First-principles data

NaLi₂Br₃ (Cc) by r²SCAN => mean atomic volume 27 Å3/atom
SrMg₂Sb₂ (P-3m1) by r²SCAN => mean atomic volume 30 Å3/atom [observed: volume = 29.96 Å³/atom (diffraction)]
Zn₂Br₇Cl (C2/c) by r2SCAN+rVV10 => mean atomic volume 31 Å3/atom
SiBrCl (P2₁/m) by r2SCAN+D4 => mean atomic volume 30 Å3/atom
K₆HfTi₂O₉ (Amm2) by r²SCAN => mean atomic volume 16 Å3/atom
GeS (Cmc2₁) by r2SCAN+rVV10 => mean atomic volume 21 Å3/atom [observed: GeS (Pnma): volume = 20.54 Å³/atom (diffraction)]
Hg₃SbS₄Cl (P6₃mc) by r2SCAN+rVV10 => mean atomic volume 25 Å3/atom
MS2-LiB (P63/mmc) by r²SCAN => mean atomic volume 11 Å3/atom
La3PdPt2Sn3 (P-62m) by r²SCAN => mean atomic volume 24 Å3/atom
PdBe2 (I4/mmm) by r²SCAN => mean atomic volume 10 Å3/atom
Ba₂BiTaO₆ (R-3) by r²SCAN => mean atomic volume 16 Å3/atom
Li₂MgSnTe₄ (I-4) by r²SCAN => mean atomic volume 33 Å3/atom